We ran PBEsol on GaAlBiSb in No. 156 (1 + 1 superlattice) and found that its Hill-averaged shear modulus G<sub>H</sub> is 24.72 GPa, its Hill Young's modulus E<sub>H</sub> is 63.04 GPa, its elastic stiffness coefficient c<sub>11</sub> is 83.32 GPa, its elastic stiffness coefficient c<sub>12</sub> is 33.10 GPa, its elastic stiffness coefficient c<sub>13</sub> is 22.48 GPa and its elastic stiffness coefficient c<sub>33</sub> is 97.89 GPa. When a freestanding sheet of HfSTe is calculated with PBE (remark: doubtful: it includes the strain energy of another functional's geometry), the E<sub>form</sub> is -1.13 eV per atom. We ran LDA on a freestanding sheet of ZrSSe (two layers, turned 180°, S over Se) (remark: doubtful) and found that its electron affinity (EA) is 5.69 eV. When Cd<sub>2</sub>Zn<sub>2</sub>SeTe<sub>3</sub> in No. 25 is calculated with PET-OMat-S (machine-learned potential), the atomic volume is 31.2 A^3/atom. When Sn<sub>2</sub>Ge<sub>2</sub>S<sub>3</sub>Se<sub>4</sub>Te in No. 156 (2 + 2 superlattice) is calculated with rev-vdW-DF2, the atomic volume is 23.8 A^3/atom. We ran PBE+D3(BJ) on a freestanding sheet of BiSbS<sub>3</sub> (two layers, turned 180°, S over Bi) (remark: doubtful) and found that its electron affinity (EA) is 5.26 eV. When zinc blende gallium phosphide is calculated with WC, the atomic volume is 20.5 A^3/atom. Experiment gives GaP (F-43m) a volume of 20.24 Å³/atom (diffraction). We ran PBEsol on Th2N2BrCl in P4mm (1 + 1 superlattice) and found that its v<sub>t</sub> (polycrystal) is 2.243 km/s and its elastic Debye temperature θ<sub>D</sub> is 274.9 K. We ran PBE+D3(BJ) on a freestanding sheet of magnesium iodide (two layers, parallel, I over I) and found that its cell parameter a is 4.121 Å, its nearest-neighbor distance averaged over all atoms is 2.914 Å, its vertical distance between the top and bottom atoms is 10.88 Å and its distance between the centres of the two layers is 7.518 Å. When K2SnGeSb2 in P3m1 (1 + 1 superlattice) is calculated with LDA, the atomic volume is 32.4 A^3/atom. When Mn<sub>2</sub>RhCo in No. 225 is calculated with PBE, the magnetic moment is 2.01 μB/atom. We ran MACE-MPA-0 (machine-learned potential) on Mn3Cu3Sn2 in P-3m1 (2 + 2 superlattice) and found that its incompressibility is 39 GPa. When InZnSiN<sub>3</sub> in No. 9 is calculated with r²SCAN, the cell parameter a is 9.749 Å, the b lattice parameter is 5.640 Å, the lattice parameter c is 5.171 Å, the mass density is 5.848 g/cm^3, the nearest-neighbor distance averaged over all atoms is 1.847 Å and the conventional unit-cell parameter β is 90.08 °. When TiWAl4 in F-43m is calculated with MACE-MPA-0 (machine-learned potential), the incompressibility is 201 GPa. We ran PBE on Li<sub>2</sub>Al<sub>2</sub>P<sub>2</sub>IBr in No. 156 (1 + 1 superlattice) and found that its DOS within ~0.4 eV of E<sub>F</sub> is 0.301 states/eV per atom. We ran PBE on MgCd<sub>3</sub>Se<sub>2</sub>S<sub>2</sub> in No. 35 (1 + 1 superlattice) and found that its mass density is 4.468 g/cm^3, its nearest-neighbor distance averaged over all atoms is 2.548 Å, its cell parameter a is 8.490 Å, its b lattice parameter is 8.505 Å, its lattice parameter c is 6.007 Å and its mean S–neighbor distance (4 nearest neighbors) is 2.560 Å. We ran PBE+D3(BJ) on a freestanding sheet of tin disulfide (two layers, parallel, S over a deeper S) and found that its ionization potential is 6.72 eV. We ran PW91 on In<sub>2</sub>Ga<sub>2</sub>P<sub>2</sub>BiSb in No. 156 (1 + 1 superlattice) and found that its calculated bandgap energy is 0.00 eV. We ran HSE06@PBE on a freestanding sheet of indium monosulfide (two layers, turned 180°, S over In) and found that its calculated E<sub>g</sub>^dir is 2.202 eV. When TiVCrN<sub>3</sub> in No. 164 is calculated with LDA, the DOS within ~0.4 eV of E<sub>F</sub> is 0.724 states/eV per atom, the degree of spin polarisation around E<sub>F</sub> is 16.59 % and the largest local spin magnetic moment μ<sub>spin</sub> is 1.614 μ_B. We ran Stillinger-Weber (force field) on Cd<sub>2</sub>ZnHgSe<sub>2</sub>Te<sub>2</sub> in No. 6 (1 + 1 superlattice) and found that its incompressibility is 52 GPa. We ran PBE on gold in No. 139 and found that its DOS within ~0.4 eV of E<sub>F</sub> is 0.290 states/eV per atom. We ran revPBE+D3 on a sheet of PbI2 (two layers, parallel, I over a deeper I) and found that its calculated bandgap energy is 2.55 eV. When ZrTiSiGe in No. 6 is calculated with PET-MAD-S 1.6 (machine-learned potential), the incompressibility is 125 GPa. When a sheet of AsSbSe2Te is calculated with HSE03 (remark: doubtful), the ionization potential is 5.67 eV. We ran HSE03 on a freestanding sheet of Sc<sub>2</sub>SeTe<sub>2</sub> (two layers, parallel, Te over Te) and found that its calculated E<sub>g</sub>^dir is 1.657 eV. When Li<sub>2</sub>SrTaNbO<sub>7</sub> in No. 107 (1 + 1 superlattice) is calculated with AM05, the E<sub>form</sub> is -2.80 eV per atom. When ZrWN<sub>2</sub> in No. 187 is calculated with PBE, the cell parameter a is 3.673 Å, the lattice parameter c is 4.424 Å, the mass density is 9.740 g/cm^3, the nearest-neighbor distance averaged over all atoms is 2.120 Å and the mean W–neighbor distance (5 nearest neighbors) is 2.157 Å. We ran GFN1-xTB (tight binding) on GaAlAsP in No. 6 (1 + 1 superlattice) and found that its atomic volume is 22.2 A^3/atom. We ran LDA on Na<sub>2</sub>BiSbS<sub>3</sub>Te in No. 8 (3 + 3 superlattice) and found that its E<sub>form</sub> is -0.68 eV per atom. When a freestanding sheet of GeSb<sub>2</sub>Se<sub>4</sub> (two layers, parallel, Se over Se) is calculated with rev-vdW-DF2, the bilayer binding energy is 0.205 J/m². When a freestanding sheet of tin dioxide is calculated with PBEsol, the calculated bandgap energy is 2.64 eV.